First-principles data

In (Im-3m); rev-vdW-DF2; atomic volume 27.1 Å^3/atom; vs measured: In (I4/mmm): volume 26.02 Å³/atom (diffraction)
Ag2GeSiSe4 (Fmm2); SevenNet-l3i5 (machine-learned potential); atomic volume 25.9 Å^3/atom
Pd4Ga (Cmmm); r2SCAN; atomic volume 15.8 Å^3/atom
MgCd3Zn2Se6 (P3m1), +0.8% (11-20) biaxial strain; r2SCAN; atomic volume 26.6 Å^3/atom